With r2SCAN meta-GGA, we obtain for V2Cr2Tl3RbCl12 [No. 6] a D_calc of 4.29 g cm⁻³, a decomposition energy ΔEd (compound minus competing phases) of 7 meV per atom and a cohesive energy Ec of 3.49 eV per atom.

Calculations on the H_{i} defect in MgCu2SiTe4 [No. 82] with r2SCAN+rVV10, against HSE06's band edges yield a donor transition level below the conduction band minimum of 0.91 eV, an acceptor ionization energy of 0.46 eV, a depth of the defect's deepest level from the nearer band edge of 0.46 eV and a H⁺ interstitial formation energy at the valence band edge of 1.29 eV.

With HSE06 hybrid DFT, we obtain for Mg2Bi2Ca2O9 [No. 165] a computed lowest direct bandgap of 3.31 eV.

With r2SCAN+U+rVV10, we obtain for Mn3O2(TeO3)2 [C2/m] a bulk modulus of 58 GPa.

With r2SCANh, we obtain for Al16Ga15Ge2As31 [No. 160] a cell volume per atom of 22.8 Å³ per atom.

With r2SCAN meta-GGA, we obtain for Mn4SiB4 (121) [No. 71] a surface energy γ of 1.97 J/m^2.

Measurements on Si3N4 (P63) find a volume of 10.36 Å³/atom (diffraction). Calculations on silicon nitride [No. 176] with r2SCAN meta-GGA yield a cell volume per atom of 10.8 Å³ per atom.

As measured, NbTe2 (C2/m) has a volume of 26.20 Å³/atom (diffraction). Calculations on 1T-niobium ditelluride with r2SCAN+rVV10 yield a cell volume per atom of 27.2 Å³ per atom.

With r2SCAN meta-GGA, we obtain for InZnCd4Cu2S8 [No. 111] an elastic shear modulus of 19 GPa and a Young's modulus of elasticity of 53 GPa.

With r2SCAN meta-GGA, we obtain for Mn3LiSb2 [No. 129] a cell volume per atom of 19.8 Å³ per atom.

With HSE06 hybrid DFT, we obtain for Sr5Ge2Te2 [Cmce] a computed lowest direct bandgap of 1.37 eV and a computed energy gap including spin-orbit interaction of 1.34 eV.

Calculations on Ba40NbGeBi14O16 [No. 139] with r2SCAN+rVV10 yield a maximum local moment m_max of 3.71 Bohr magnetons, a saturation magnetization of 0.00 T and an energy by which FM order is favored over the best competing order of -2 meV per magnetic atom.

With r2SCAN meta-GGA, we obtain for NaSr6Nb16O32 [Pmm2] a bulk modulus of 109 GPa.

Calculations on Bi2Ca4O [No. 122] with HSE06 hybrid DFT yield a computed lowest direct bandgap of 1.01 eV.

With r2SCAN meta-GGA, we obtain for Zn4PS2I [No. 121] a formation energy of -0.67 eV per atom.

Calculations on V3Ba5O13 [No. 176] with r2SCAN+U yield a bulk modulus of 64 GPa.

Calculations on Ca5V4O15 [P321] with HSE06 hybrid DFT yield a computed lowest direct bandgap of 3.01 eV.

With r2SCAN+rVV10, we obtain for AlGaP12N22 [No. 6] a cell volume per atom of 9.8 Å³ per atom.

Calculations on GaCuSrTeO6 (001) [No. 2] with r2SCAN+U yield an E_vac − E_VBM of 5.36 eV.

In the lab, SbF3 (Ama2) shows a density of 4.38 g/cm³ (orthorhombic, 298 K) and a cohesive energy of 352 kcal/mol, or 3.82 eV per atom (298 K). Calculations on antimony trifluoride [No. 40] with r2SCAN+rVV10 yield a D_calc of 4.79 g cm⁻³, a decomposition energy ΔEd (compound minus competing phases) of -81 meV per atom and a cohesive energy Ec of 3.84 eV per atom.

With r2SCAN meta-GGA, we obtain for Zn2Ag3KCl8 [No. 31] a D_calc of 3.50 g cm⁻³, a decomposition energy ΔEd (compound minus competing phases) of 6 meV per atom and a cohesive energy Ec of 2.80 eV per atom.

With r2SCAN meta-GGA, we obtain for AgPSF2 [No. 14] a magnetic moment of 0.00 μB/atom.

Calculations on WSi2N4 [No. 187] with HSE06 hybrid DFT yield a computed energy band gap of 2.52 eV.

Calculations on Ti3La2O9 (01-11) [No. 165] with r2SCAN meta-GGA yield a surface energy γ of 1.18 J/m^2.